Formula & Symmetry & Method & Remark & Result & experimental value \\
\hline
rhombohedral Y6PoO12 & R-3, #148 & r2SCAN meta-GGA & - & net magnetic moment 0.00 μB per atom & - \\
monoclinic Y2MgGeO6 & P2_1/c, #14 & r2SCAN meta-GGA & - & density 5.63 g/cm³; energy above competing phases -5 meV/atom; cohesive energy 6.23 eV/atom & - \\
monoclinic Ag5Fe3In2S10 & Pm, #6 & r2SCAN+rVV10 & - & net magnetic moment 0.00 μB per atom & - \\
rhombohedral LiFe2OsO6 & R3, #146 & HSE06 hybrid DFT & - & calculated least direct gap 2.78 eV; density 6.53 g/cm³; energy above competing phases 28 meV/atom & - \\
cubic RbPtCrF6 & F-43m, #216 & r2SCAN meta-GGA & - & volume 15.6 Å³ per atom & - \\
monoclinic cesium lead tribromide & C2/m, #12 & HSEsol & - & volume 40.5 Å³ per atom & CsPbBr3 (Pnma): volume = 39.66 Å³/atom (293 K, diffraction) \\
monoclinic FeP2O7 & P2_1, #4 & r2SCAN+U & - & calculated band gap 0.23 eV & - \\
tetragonal Ba4Mo13O14N7 & P4/mmm, #123 & r2SCAN meta-GGA & - & shear modulus 128 GPa; Young's modulus 323 GPa & - \\
tetragonal CsAgSe & P4/nmm, #129 & r2SCAN meta-GGA & - & calculated band gap 1.21 eV & - \\
cubic V3Ni20B6 & Fm-3m, #225 & r2SCAN meta-GGA & the magnetic order is undecided & net magnetic moment 0.05 μB per atom & - \\
orthorhombic PdPtS2 & Pmna, #53 & r2SCAN meta-GGA & - & net magnetic moment 0.00 μB per atom & - \\
orthorhombic CaMn2Br6 & Pnnm, #58 & r2SCAN+U+rVV10 & - & largest atomic moment 4.56 μB; magnetisation 0.00 T; lead of parallel spins over the best other order -15 meV per magnetic atom & - \\
Heusler Ru2TiSn & Fm-3m & r2SCAN meta-GGA & - & net magnetic moment 0.00 μB per atom & - \\
Ruddlesden-Popper dibarium stannate & I4/mmm, #139 & DFT (PBE) & - & density 6.42 g/cm³; energy above competing phases -33 meV/atom; cohesive energy 5.11 eV/atom & Ba2SnO4 (I4/mmm): density = 6.4 g/cm³ (nanostructure, experimental, nanocrystalline powder, hydrostatic in toluene) \\
rhombohedral K4Se3 & R-3m, #166 & r2SCAN+rVV10 & - & calculated band gap 1.72 eV & - \\
hexagonal GaAl2BC & P6_3/mmc, #194 & r2SCAN meta-GGA & - & calculated band gap 0.49 eV & - \\